Calculations on AlB2-type MgB2 (P6/mmm) with PBEsol yield a density of electronic states g(E) within roughly 0.2 eV on either side of the Fermi level of 0.233 states/eV per atom, an average Fermi velocity of 8.447 10⁵ m/s, a directionally averaged bare plasma frequency of 7.127 eV, an intraband plasma frequency ωp (E ∥ ab) of 7.233 eV, a Drude plasma frequency for light polarized along c of 6.910 eV and a directionally averaged resistivity–mean free path product of 8.957 10⁻¹⁶ Ω m². As measured, it has a plasma energy of 6.3 eV (roughly, along c, from the spectral weight below 1.7 eV, at room temperature, by ellipsometry and reflectivity, on a single crystal) and a plasma energy of 6.3 eV (in the basal plane, 295 K, ellipsometry and reflectivity).